DFT results

Experiment gives unstrained AlSb (F-43m) a smallest direct gap of 2.15 eV. DFT-HSE06 predicts that wurtzite aluminium antimonide (#186) (+1% biaxial strain parallel to (11-20), zero out-of-plane strain) has a calculated smallest direct gap of 1.441 eV.

GW (G₀W₀@PBE) gives Cd2 S1 Se1 (#156) a calculated smallest direct gap of 1.364 eV.

HSEsol gives La3 O6 Y1 (#156) a calculated smallest direct gap of 5.458 eV.

Experimentally, unstrained SiO2 (P42/mnm) has an optical gap of 8.75 eV (single crystal, 290 K, optical absorption threshold). DFT-PBEsol predicts that orthorhombic tridymite (silicon(IV) oxide) (#20) (uniaxially strained by +1% along [100], zero transverse strain) has a calculated smallest direct gap of 5.521 eV.

DFT-PBEsol predicts that In3Cu5O4 (C2) (+2% biaxial strain in the (001) plane, other dimensions held) (remark: doubtful: the gap is so narrow that the bands may be crossed or inverted) has a calculated smallest direct gap of 0.123 eV.

GW (G₀W₀@PBE) gives As1 Ga2 In1 P2 (#156) (at 4 GPa) a calculated smallest direct gap of 0.913 eV.

HSE06@PBE predicts that As4 Ga1 Y3 (#156) (at 8 GPa) (remark: doubtful: the step to a band edge, which was taken from another method's bands, may not hold here) has a calculated smallest direct gap of 0.677 eV.

DFT-PBE gives γ-bismuth tin oxide a calculated smallest direct gap of 2.969 eV.

HSE06@PBE predicts that a two-dimensional structure of plumbous bromide has a calculated smallest direct gap of 4.020 eV.

Measurements on RuSi (P213) find a band gap of 0.26 eV (electrical transport). DFT-r2SCAN gives FeSi-type RuSi (P213) a calculated smallest direct gap of 0.409 eV.

DFT-r2SCAN predicts that Cd1 In4 O8 Zn1 (#216) (+1.5% uniaxial strain parallel to [001]) has a calculated smallest direct gap of 1.697 eV.

HSEsol gives Sc3InAl2N6 (P3m1) (at 2 GPa) a calculated smallest direct gap of 2.457 eV.